At the DD-r2SCANH with spin-orbit coupling level, BeZnGe$_{2}$N$_{4}$ (Pmn2$_{1}$, no. 31) shows a computed band gap E$_{g}$ of 4.35 eV. Experiment gives Co2Nb (Fd-3m) a volume of 12.95 Å³/atom (diffraction). According to r²SCAN, C14 Co$_{2}$Nb (P6$_{3}$/mmc, no. 194) has a volume of 13.1 Å^3/atom. As measured, LaBO3 (P21/m) has a density of 5.06 g/cm³ (high-temperature monoclinic, directly measured density). At the r²SCAN level, H-lanthanum borate (P2$_{1}$/m, no. 11) shows a crystal density of 5.11 g/cm3, an energy above the lowest-energy combination of other phases of 16 meV atom⁻¹ and a cohesive energy of the solid of 7.06 eV atom⁻¹. As measured, Li3N (P6/mmm) has a formation enthalpy of -164 kJ/mol. At the r²SCAN level, alpha-lithium nitride shows a formation enthalpy of -0.45 eV atom⁻¹. At the G₀W₀@HSE06 with spin-orbit coupling level, stannite CdAg$_{2}$GeSe$_{4}$ shows a signed inversion gap at the G0W0 level (negative when bands are inverted) of 1.18 eV and a classification margin from one-shot GW of 1.18 eV. At the r²SCAN level, the Pd$_{3}$Ti$_{2}$(001) surface (Cmcm, no. 63) shows a surface energy per unit area of 1.68 J m-2. According to r²SCAN, the (101) surface of MnFeSi2 (P21) has an E$_{vac}$ − E$_{F}$ of 4.99 eV. At the r2SCAN+rVV10 level, the P$_{4}$O$_{7}$Se(10-1) surface (P-1, no. 2) shows a surface energy per unit area of 0.14 J m-2.